## FePd in P6_3/mmc, #194
EAM (force field) results
remark: without LO-TO splitting
top optical phonon: 240 cm⁻¹

## GeSSe in C2/m, #12
rev-vdW-DF2 results
remark: without LO-TO splitting
top optical phonon: 330 cm⁻¹

## NaBaInP2 in P-4m2, #115
PET-OMAD-S (machine-learned potential) results
remark: without LO-TO splitting
top optical phonon: 275 cm⁻¹

## Al3Ga2Sb3As2 in R3m, #160
PET-OMat-S (machine-learned potential) results
remark: without LO-TO splitting
top optical phonon: 350 cm⁻¹

## GeSi2 in C2/m, #12
DFT-LDA results
remark: without LO-TO splitting
top optical phonon: 510 cm⁻¹

## Ca2AuAg in Fm-3m, #225
PET-OMAD-S (machine-learned potential) results
remark: without LO-TO splitting
top optical phonon: 207 cm⁻¹

## GaAl in R-3m, #166, biaxially strained by -3% in the (0001) plane, cell otherwise fixed
PET-OMAD-S (machine-learned potential) results
remark: without LO-TO splitting
top optical phonon: 271 cm⁻¹

## LuSc4N5 in I4/m, #87
r2SCAN meta-GGA results
remark: without LO-TO splitting
top optical phonon: 577 cm⁻¹

## InGaN2 in P3m1, at 2 GPa
PET-MAD-S 1.6 (machine-learned potential) results
remark: without LO-TO splitting
top optical phonon: 670 cm⁻¹

## GaSb2P2As in P3m1, #156
PET-OMAD-S (machine-learned potential) results
remark: doubtful: it relaxed to a cell whose proportions differ from the given one's by over 8%; without LO-TO splitting
top optical phonon: 341 cm⁻¹

## CsRbI2 in P4/mmm, #123
SevenNet-l3i5+D3(BJ) (machine-learned potential) results
remark: without LO-TO splitting
top optical phonon: 69 cm⁻¹

## TaRuRhCo in Pmmm, #47, under uniaxial strain of +3% in the [010] direction, other dimensions fixed
DFT (PBEsol) results
remark: without LO-TO splitting
top optical phonon: 214 cm⁻¹

## Al2InN3 in Immm, #71
SevenNet-0+D3(BJ) (machine-learned potential) results
remark: without LO-TO splitting
top optical phonon: 694 cm⁻¹

## Ga2NAs in P-4m2, #115, shear strain of +2.25% between the [100] and [001] directions
DFT (PBEsol) results
remark: without LO-TO splitting
top optical phonon: 454 cm⁻¹

## Cd4Zn3S7 in Imm2, #44
Stillinger-Weber (force field) results
remark: without LO-TO splitting
top optical phonon: 456 cm⁻¹

## BN in P-6m2, #187, -1.6% isotropic strain within the (0001) plane
GFN1-xTB (tight binding) results
remark: without LO-TO splitting
top optical phonon: 1353 cm⁻¹
experimental value: unstrained BN (hexagonal layered (h-BN), P63/mmc): highest zone-centre phonon = 1365 cm⁻¹ (powder, Raman spectroscopy)

## YScGaN3 in P3m1, #156, constrained to the YScInN3 lattice
DFT (PBE) results
remark: without LO-TO splitting
top optical phonon: 539 cm⁻¹

## InAlO3 in P63/mmc, at 3 GPa
DFT (PBEsol) results
remark: without LO-TO splitting
top optical phonon: 778 cm⁻¹

## HfSSe in P3m1, #156, shear strain of +3% between the [0001] and [1-100] directions
rev-vdW-DF2 results
remark: without LO-TO splitting
top optical phonon: 299 cm⁻¹

## Ge3Si in P6_3mc, #186
r2SCAN meta-GGA results
remark: without LO-TO splitting
top optical phonon: 407 cm⁻¹

## K2InCoF6 in Fm-3m, #225
PET-OMat-S (machine-learned potential) results
remark: without LO-TO splitting
top optical phonon: 413 cm⁻¹

## SnGeSi4 in Imm2, #44, -1.5% isotropic strain within the (001) plane
PET-OMat-S (machine-learned potential) results
remark: without LO-TO splitting
top optical phonon: 460 cm⁻¹

## lithium formate monohydrate (LiCH3O3), biaxially strained by -1.5% in the (001) plane, cell otherwise fixed
PBE+D3(BJ) results
remark: without LO-TO splitting
top optical phonon: 3371 cm⁻¹

## PdPt4Ni3 in P4mm, #99
PET-OMat-S (machine-learned potential) results
remark: without LO-TO splitting
top optical phonon: 239 cm⁻¹